formula, symmetry, case, observed, functional, result
Ag2GaLaS4, "I-4, tetragonal", -, -, HSE06, average volume per atom 25 Å3/atom
BBa2BrO3, "P-3m1, trigonal", -, -, r²SCAN, average volume per atom 21 Å3/atom
hafnon (hafnium(IV) silicate), -, at 15 GPa, "HfSiO4 (I41/amd) at ambient pressure: thermal conductivity 11 W/(m K) (polycrystal, 295 K), thermal conductivity 13.3 W/(m K) (polycrystal, 97.6% dense, 303 K, laser flash and hot disk)", r²SCAN, frequency of the lowest Γ-point optical mode (negative values denote imaginary frequencies) 84.88 cm^-1; average lattice thermal conductivity at room temperature 25.84 W m-1 K-1; phonon thermal conductivity κ_ph in the plane normal to c at room temperature 26.17 W m-1 K-1; phonon thermal conductivity along the c-axis at room temperature 25.20 W m-1 K-1; directionally averaged lattice thermal conductivity at room temperature without isotope scattering 26.03 W m-1 K-1
Ca2Ga2Se5, "P-3m1, trigonal", on the lattice of Ca2Al2Se5, -, evGW@r2SCAN, calculated band gap 1.7 eV
CN2Si, "Pmn2_1, orthorhombic", +1% biaxial strain in the (001) plane, -, HSE06, calculated band gap 2.8 eV
Li4OBr2, I4/mmm, -, -, DD-RSH-CAM, calculated E_g^dir 7.837 eV
SrZrGe2O7, C2, -, -, rigid-ion Morse (force field), average volume per atom 14 Å3/atom
As4BGa3, "R3m, rhombohedral", -, -, r2SCAN0, calculated E_g^dir 1.565 eV
NiPdSn4, "P4/mmm, tetragonal", -, -, r²SCAN, ab-plane electron-phonon resistivity at room temperature 11.41 μΩ·cm; c-axis ρ_e-ph at room temperature 11.78 μΩ·cm; λ_ep 0.367; mean free path of electrons at room temperature 11.21 nm
ZnO, Pm-3n, -, "ZnO (hexagonal, P63mc): thermal conductivity 54 W/(m K) (300 K, mean over crystal axes)", r²SCAN, frequency of the lowest Γ-point optical mode (negative values denote imaginary frequencies) 89.01 cm^-1; average lattice thermal conductivity at room temperature 17.52 W m-1 K-1; directionally averaged lattice thermal conductivity at room temperature without isotope scattering 18.32 W m-1 K-1
Al2O6Zn3, "R3m, rhombohedral", -, -, GGA-PBEsol, "C13 115.0 GPa; C33 326.0 GPa; C44 49.39 GPa; Poisson's ratio (Hill) 0.358; speed of sound (longitudinal, polycrystalline) 7.084 km/s; polycrystalline transverse sound velocity 3.328 km/s"
PdRu2Si2, "P4/mbm, tetragonal", -, -, GAM, average volume per atom 13 Å3/atom
HfInTe2, "R-3m, rhombohedral", on the lattice of HfInSe2, -, LDA, calculated band gap 0.0 eV
AgCuSc2Se4, "Cm, monoclinic", at 1.5 GPa, -, GGA-PBEsol, calculated E_g^dir 0.751 eV
Pt3Se4Te2, P3m1, at 2 GPa, -, r2SCAN+D3(BJ), calculated band gap 0.0 eV
AuLiMgTi, "F-43m, cubic", -, -, HSE06, calculated band gap 0.7 eV
Cd2GaZr, "I4/mmm, tetragonal", -, -, r²SCAN, average volume per atom 20 Å3/atom
Ag2InTi3, "P4/mmm, tetragonal", -, -, HSE06, average volume per atom 18 Å3/atom
BrCaClH2O2Sr, "Cm, monoclinic", on the lattice of SrH2PbO2BrCl, -, r²SCAN, calculated E_g^dir 5.097 eV
S2Sb, "C2, monoclinic", -, -, LDA, calculated E_g^dir 0.848 eV
SnC, Imm2, -, -, GGA-PBEsol, density of states N(E) averaged over approximately E_F ± 0.2 eV 0.266 states/eV per atom
AlHfO6Sr2, "Fm-3m, cubic", -, -, r²SCAN, average volume per atom 12 Å3/atom
Li2TlGaTe4, I-4, -, -, PET-OMat-S (machine-learned potential), "C44 15.67 GPa; Poisson's ratio (Hill) 0.298; speed of sound (longitudinal, polycrystalline) 2.797 km/s; polycrystalline transverse sound velocity 1.500 km/s; Θ_D (elastic) 155.3 K"
3R-niobium(IV) sulfide, "R3m, rhombohedral", -1% biaxial strain in the (0001) plane, -, LDA (VWN), density of states N(E) averaged over approximately E_F ± 0.2 eV 0.902 states/eV per atom; mean Fermi velocity ⟨v_F⟩ 2.360 10⁵ m/s